Simulation summary

According to PBE+D3, Cu3PSb (P-6m2) has an enthalpy of formation of 0.24 eV per atom.

According to optB88-vdW, Rb2TeBrF6 (No. 225) has an atomic volume of 23.6 Å³ per atom.

According to HSE06, CdI2-type HfSe2 has a calculated electronic band gap of 1.04 eV. As measured, it has a band gap of 1.13 eV (1T octahedral layered).

At the PBE+D3(BJ) level, GaAl3O6 (No. 146) shows a hole effective mass (harmonic mean over directions) of 1.886 m_0.